First-principles data

[HSE06] SrPtWO6 in P312: theoretical band gap = 3.42 eV
[r2SCAN+rVV10] Mn3Ge in Fm-3m: density of states within about 0.2 eV of the Fermi level = 0.822 states/eV per atom, mean Fermi velocity = 3.580 10⁵ m/s, spin polarisation near the Fermi level = -42.43 %, largest spin moment on one atom = 3.534 μB; vs expt.: Mn3Ge (hexagonal, P63/mmc): ordered moment 2 μB (for Mn, neutron diffraction)
[HSE06] Fr2MoAgI6 in Fm-3m: volume = 41.1 Å³ per atom
[HSE06] BaPt2Zn2 in I4/mmm: theoretical band gap = 0.00 eV
[SevenNet-l3i5 (machine-learned potential)] PdPtSi2 in Pmn2_1 (remark: without LO-TO splitting): highest zone-center phonon = 359 cm⁻¹
[r²SCAN] Cu3TaS3Se in R3m (remark: without LO-TO splitting): highest zone-center phonon = 416 cm⁻¹
[r²SCAN] PrOF in P4/nmm: largest spin moment on one atom = 1.910 μB
[PBEsol] lead metasilicate (PbSiO3) in Pm-3m, (001)-plane biaxial strain: -4.5% (remark: doubtful: two programs disagree under PBEsol): birefringence (extraordinary less ordinary index) = -0.067; vs expt.: unstrained PbSiO3 (alamosite, P2/c): size of the birefringence 0.021 (single crystal, at 589 nm)
[LDA] BaSrB2Se5 in P1: theoretical band gap = 1.98 eV
[rVV10] Ge2MnSe4 in R-3m, at 2 GPa (remark: without LO-TO splitting): highest zone-center phonon = 264 cm⁻¹
[PET-OMat-S+D3(BJ) (machine-learned potential)] barium metavanadate (BaV2O6) in Pbam (remark: doubtful: it relaxed to a cell whose proportions differ from the given one's by over 8%; without LO-TO splitting): highest zone-center phonon = 911 cm⁻¹
[r²SCAN] Lu6In3PN2 in C2/m (remark: without LO-TO splitting): highest zone-center phonon = 414 cm⁻¹
[WC] AgAlGeSe2S2 in C2: energy of mixing from AgAlGeSe4 and AgAlGeS4 in the I-4 structure = 1.639 meV/atom
[PET-MAD-S 1.6+D3(BJ) (machine-learned potential)] AsSeBr in P2_1/m: formation energy = -0.38 eV per atom
[EAM (force field)] CoNi3Cu2 in P3m1: lowest optical phonon at the zone centre (negative if imaginary) = 65.87 cm⁻¹
[PBEsol] CaNi2PdZn2 in P-3m1: elastic constant C33 = 88.76 GPa, elastic constant C44 = 31.38 GPa, Poisson's ratio (Hill average) = 0.302, longitudinal speed of sound in a polycrystal = 4.478 km/s, transverse speed of sound in a polycrystal = 2.383 km/s, elastic Debye temperature = 317.4 K
[r²SCAN] Ga3AlN3Sb in Cm, (001)-plane biaxial strain: -2.4% (remark: without LO-TO splitting): highest zone-center phonon = 608 cm⁻¹
[r²SCAN] MgCd3S2Se2 in R3m (remark: without LO-TO splitting): highest zone-center phonon = 361 cm⁻¹
[PBEsol] AgCuAl2Te4 in I-4: formation energy = -0.29 eV per atom
[r²SCAN] TaNbV3 in Cm, P = 9 GPa: lattice constant a = 9.740 Å, lattice constant b = 3.076 Å, lattice constant c = 6.753 Å, density = 9.707 g/cm³, mean distance to the nearest neighbour = 2.575 Å, shortest distance from Nb to its first shell of neighbours = 2.617 Å
[r2SCAN+D3(BJ)] Zr2TeSe in Imma: formation energy = -1.21 eV per atom
[PBEsol] ceria (CeO2) in Fm-3m, -1.5% biaxial strain in the (110) plane: volume = 12.9 Å³ per atom; vs expt.: unstrained CeO2 (Fm-3m): volume 13.20 Å³/atom (diffraction)
[WC] Mn4Pd4Ge in I4/mmm, cell parameters taken from Ag4Pd4Ge: magnetic moment = 1.85 μB per atom
[r2SCAN+rVV10] VMoS2Se2 in P-6m2: density = 5.336 g/cm³, mean distance to the nearest neighbour = 2.446 Å, lattice constant a = 3.247 Å, lattice constant c = 12.58 Å, mean distance from the V site to its 6 nearest neighbours = 2.378 Å